crystal  space group  case  expt.  method  result
BiLaO6Ti  P312, trigonal  on the lattice of LaZrBiO6  -  HSE06 hybrid DFT  calculated minimum direct band gap 3.183 eV
Ba3BeN2Se  P4/mmm, tetragonal  -  -  r2SCAN meta-GGA  mean atomic volume 26 Å³/atom
wurtzite GaP  P63mc  -  GaP (wurtzite, P63mc): band gap = 2.13 eV (nanostructure, 4 K)  PBEsol+D4  calculated band gap E_g 1.3 eV
Au4CuMn  P2/m, monoclinic  -  -  HISS  near-Fermi-level density of states (DOS, window half-width ≈ 0.4 eV) 0.229 states/eV per atom; spin polarization near the Fermi level -9.30 %; largest local magnetic moment (spin contribution) 4.609 Bohr magnetons